First-principles data

When Ca3AsCl3 (Pm-3m) is calculated with PET-MAD-S 1.6 (machine-learned potential), the polycrystalline longitudinal sound velocity is 5.382 km/s, the polycrystalline shear wave velocity is 3.247 km/s and the elastic Debye temperature θ_D is 355.7 K.
In the lab, Al2Pt (Fm-3m) shows a volume of 17.20 Å³/atom (diffraction). We ran DFT-LDA on Al2Pt (I4/mmm) and found that its atomic volume is 14.7 Å3/atom.
We ran PET-OMAD-S (machine-learned potential) on TiTaCN (P4/mmm) and found that its formation energy is -1.28 eV atom⁻¹.
When B1 CaSe is calculated with DFT (PBEsol), the atomic volume is 25.4 Å3/atom.
When Ni3CdN (Pm-3m) is calculated with DFT-LDA, the electronic DOS in a window of about ±0.2 eV centered on the Fermi energy is 0.638 states/eV per atom.
As measured, unstrained CdS (cubic, F-43m) has a density of 4.82 g/cm³. As measured, unstrained CdS (zincblende, F-43m) has a = 5.82 Å (synthetic). When zinc-blende CdS (F-43m) (ε_biax = -1% in the (111) plane) is calculated with DFT (PBEsol), the a is 5.814 angstrom, the crystallographic density D_x is 4.885 g/cm3, the average nearest-neighbor distance is 2.517 angstrom, the minimum distance from Cd to its nearest neighbors is 2.517 angstrom, the maximum distance from Cd to its first-shell neighbors is 2.520 angstrom and the out-of-plane strain ε_⊥ for the (111) orientation is 0.905 %.
In the lab, Ru (hcp, P63/mmc) at ambient pressure shows a C33 of 624 GPa (300 K), a Poisson's ratio of 0.25 (298 K, annealed), a longitudinal speed of sound of 6534 m/s, or 6.534 km/s and a transverse speed of sound of 3740 m/s. In the lab, Ru (hexagonal, P63/mmc) at ambient pressure shows a C13 of 168 GPa (single crystal, 298 K) and a C44 of 181 GPa (single crystal, 298 K). When hcp Ru (P6_3/mmc) (under an applied pressure of 4.5 GPa) is calculated with DFT (PBEsol), the stiffness matrix element C13 is 207.2 GPa, the stiffness matrix element C33 is 739.0 GPa, the stiffness matrix element C44 is 214.5 GPa, the VRH Poisson's ratio is 0.249, the polycrystalline longitudinal sound velocity is 7.237 km/s and the polycrystalline shear wave velocity is 4.185 km/s.
Experimentally, LuBO3 (R-3c) has a = 4.913, c = 16.214 Å (calcite type). Experimentally, LuBO3 (phase not stated) has a density of 6.9 g/cm³. When β-LuBO3 is calculated with r2SCAN meta-GGA, the a is 4.927 angstrom, the c lattice constant is 16.18 angstrom, the crystallographic density D_x is 6.847 g/cm3 and the average nearest-neighbor distance is 1.552 angstrom.
We ran HSE06@PBE on GeC (R-3m) and found that its calculated lowest direct bandgap is 2.650 eV.
We ran DFT (PBE) on AgCu2Al (P-6m2) and found that its calculated band-gap energy is 0.00 eV.
Experimentally, unstrained GaAs (F-43m) has a highest zone-centre phonon of 267.5 cm⁻¹ (zone-centre TO phonon). When cubic GaAs (-2.4% uniaxial deformation along [110]) is calculated with DFT-LDA (remark: without LO-TO splitting), the highest optical phonon frequency at Γ is 279 cm-1.
When ScInN2 (P-4m2) is calculated with DFT (PBEsol), the softest optical mode frequency at q = 0 (negative if unstable) is 159.7 cm-1, the mean electronic dielectric constant ε_∞ is 6.874, the average lattice thermal conductivity at 300 K is 54.62 W/m·K, the κ_ph(300 K) perpendicular to the c axis is 63.51 W/m·K, the κ_L,c(300 K) is 36.84 W/m·K and the mean κ_lat of the monoisotopic crystal at T = 300 K is 54.91 W/m·K.
When graphite (C) (P63/mmc) (+2.4% biaxial strain in the (0001) plane, other dimensions held) is calculated with rev-vdW-DF2, the total energy per atom referenced to zero strain is 35.40 meV per atom and the half-trace of the in-plane stress tensor (compression negative) is 26.68 GPa.
Experiment gives unstrained TiC (NaCl type, Fm-3m) a resistivity of 52 μΩ cm (298 K). Experiment gives unstrained TiC (cubic, Fm-3m) a resistivity of 52.5 μΩ cm. We ran DFT (PBEsol) on B1 TiC (+1.6% biaxial strain parallel to (001), zero out-of-plane strain) and found that its ρ_ab (phonon-limited, 300 K) is 14.64 μΩ·cm, its c-axis resistivity due to electron-phonon scattering at 300 K is 13.93 μΩ·cm, its total EPC strength λ is 0.213 and its electron mean free path (EMFP) at 300 K is 19.17 nm.
We ran rSCAN on ScGaN2 (P3m1) (remark: doubtful: it includes the strain energy of another functional's geometry) and found that its formation energy is -1.20 eV atom⁻¹.
When In4P3As (I-42m) is calculated with revTPSS, the m_h* (harmonic average over directions) is 0.102 m_0.
We ran DFT (PBE) on hcp Hf (P63/mmc) (at 6 GPa) (remark: without LO-TO splitting) and found that its highest optical phonon frequency at Γ is 117 cm-1.
We ran LDA (VWN) on HfNiGe (F-43m) and found that its electron effective mass m* is 0.61 m_0.
Measurements on InP (P63mc) find an electron mass of 0.078 m_e (nanostructure, along c, magneto-photoluminescence up to 29 T). We ran DFT (PBEsol) on wurtzite InP (P6_3mc) and found that its electron effective mass m* is 0.05 m_0.
We ran PET-OMat-S (machine-learned potential) on Si2N2O (Cmc21) (+3% uniaxial strain along [010], other dimensions held) and found that its total energy per atom referenced to zero strain is 8.281 meV per atom and its σ (uniaxial, tension positive) is 7.402 GPa.
In experiments on KBr (Fm-3m), the band gap is 7.4 eV. We ran GW (G0W0@PBE) on rock-salt KBr (Fm-3m) and found that its calculated lowest direct bandgap is 7.090 eV.
When orthorhombic SiS2 (Ibam) is calculated with HSE06@PBE, the calculated band-gap energy is 3.69 eV.
We ran PET-OMat-S (machine-learned potential) on HfTiC (R3m) and found that its stiffness matrix element C44 is 39.50 GPa, its VRH Poisson's ratio is 0.296, its polycrystalline longitudinal sound velocity is 4.968 km/s, its polycrystalline shear wave velocity is 2.675 km/s and its elastic Debye temperature θ_D is 361.7 K.
When C15 ZrMo2 (under an applied pressure of 5 GPa) is calculated with DFT-LDA, the electronic DOS in a window of about ±0.2 eV centered on the Fermi energy is 0.533 states/eV per atom.
When B2AlPSb2 (I-4m2) is calculated with DFT (PBEsol), the crystallographic density D_x is 4.805 g/cm3, the average nearest-neighbor distance is 2.231 angstrom, the a is 3.667 angstrom, the c lattice constant is 16.61 angstrom and the average of the 4 shortest interatomic distances from the B site is 2.179 angstrom.
We ran DFT (PBEsol) on Ca6As2PI3 (C2/m) (remark: doubtful) and found that its electron effective mass m* is 0.42 m_0.
When ScCdGe (P6_3mc) is calculated with DFT (PBEsol), the electronic DOS in a window of about ±0.2 eV centered on the Fermi energy is 0.451 states/eV per atom, the G_Hill is 30.14 GPa, the aggregate Young's modulus Y (VRH) is 80.53 GPa, the stiffness matrix element C11 is 117.1 GPa, the stiffness matrix element C12 is 84.20 GPa and the stiffness matrix element C13 is 55.98 GPa.
We ran vdW-DF-C09 on Al2NP (R3m) (-1.6% biaxial strain in the (0001) plane) and found that its total energy per atom referenced to zero strain is 4.918 meV per atom and its half-trace of the in-plane stress tensor (compression negative) is -3.418 GPa.
We ran r2SCAN meta-GGA on L12 Zr3Al (under an applied pressure of 2 GPa) and found that its electronic DOS in a window of about ±0.2 eV centered on the Fermi energy is 0.689 states/eV per atom and its ⟨v_F⟩ is 3.387 10⁵ m/s.
We ran SevenNet-l3i5 (machine-learned potential) on NbVMo (I4mm) (remark: without LO-TO splitting) and found that its highest optical phonon frequency at Γ is 193 cm-1.
We ran PET-MAD-S 1.6 (machine-learned potential) on MgZnO2 (P4/mmm) and found that its atomic volume is 9.5 Å3/atom.
Measurements on Si (Fd-3m) at ambient pressure find a volume of 20.02 Å³/atom (300 K, diffraction). When hexagonal diamond Si (P6_3/mmc) (under an applied pressure of 2 GPa) is calculated with DFT (PBEsol), the atomic volume is 19.6 Å3/atom.